cubic SiC2N4 (Pn-3m), Be at the C position, 1 in 16 by revPBE0 (remark: doubtful: the step to a band edge, which was taken from another method's bands, may not hold here) -> calculated widest gap in the density of states around EF 3.899 eV
trigonal Ca3Mg2Cu2As4 (P-3m1), Cd at the Cu position, 1 in 6 by HSE06 hybrid DFT -> calculated widest gap in the density of states around EF 0.895 eV, calculated E_LUMO − E_HOMO 0.000 eV
orthorhombic LaLu2TaO7 (Cmcm), Nb at the Ta position, 1 in 4 by r2SCAN+D3(BJ) -> calculated widest gap in the density of states around EF 3.559 eV, calculated E_LUMO − E_HOMO 3.559 eV
orthorhombic Mg2ZnO3 (Ama2) by HSE06 hybrid DFT -> calculated widest gap in the density of states around EF 3.660 eV, calculated E_LUMO − E_HOMO 3.660 eV
monoclinic YScTi2O7 (C2) by HSE06 hybrid DFT -> calculated widest gap in the density of states around EF 5.485 eV, calculated E_LUMO − E_HOMO 5.485 eV
rhombohedral ordered Mg0.4Zn0.6S0.2Se0.8 (R3m), Ag at the Mg position (site 2 of 2), 1 in 8 by HSE06 hybrid DFT (remark: doubtful: the run may have ended in a false, metastable or unconverged electronic or spin state) -> calculated widest gap in the density of states around EF 2.346 eV, calculated E_LUMO − E_HOMO 0.000 eV, net spin magnetisation per cell 0.000 μB, highest spin magnetic moment among all atomic sites 0.000 μB
rhombohedral Mg2AgO6I (R3) by HSE12s+SOC (remark: doubtful) -> calculated widest gap in the density of states around EF 2.753 eV
BaP2O4H4 (Ccce) by r2SCAN+D3(BJ) -> calculated widest gap in the density of states around EF 5.563 eV, calculated E_LUMO − E_HOMO 5.563 eV
monoclinic ordered GaP0.25As0.5Sb0.25 (Pm), neutral Sb vacancy defect, 32-atom cell by HSE12s -> calculated widest gap in the density of states around EF 0.298 eV, calculated E_LUMO − E_HOMO 0.000 eV, highest spin magnetic moment among all atomic sites 0.111 μB
ordered Hf0.5Ti0.5SSe, sheet by HSE12s -> calculated widest gap in the density of states around EF 0.956 eV, calculated E_LUMO − E_HOMO 0.956 eV
trigonal Cs2SiH6 (P-3m1), neutral native Cs interstitial, 54-atom cell by DFT-LDA -> calculated widest gap in the density of states around EF 1.637 eV, calculated E_LUMO − E_HOMO 0.000 eV
Th3P4-type Th3As4 by HSEsol -> calculated widest gap in the density of states around EF 0.638 eV, calculated E_LUMO − E_HOMO 0.638 eV [observed: band gap 0.43 eV (experimental value quoted from the Gmelin handbook)]